Calculated properties

| Formula | Symmetry | System | Functional | Remark | Result | measured |
|---|---|---|---|---|---|---|
| fcc Co | - | - | LAK | - | incompressibility 184 GPa | bulk modulus = 182 GPa (300 K) |
| Mo2SSe2Te | P3m1 | P3m1 order with 27% unlike pairs | PET-OMAD-S (machine-learned potential) | doubtful: it includes the strain energy of another functional's geometry | E_rel (reference: P3m1 ordering, 8% unlike pairs) 1.732 meV atom⁻¹ | - |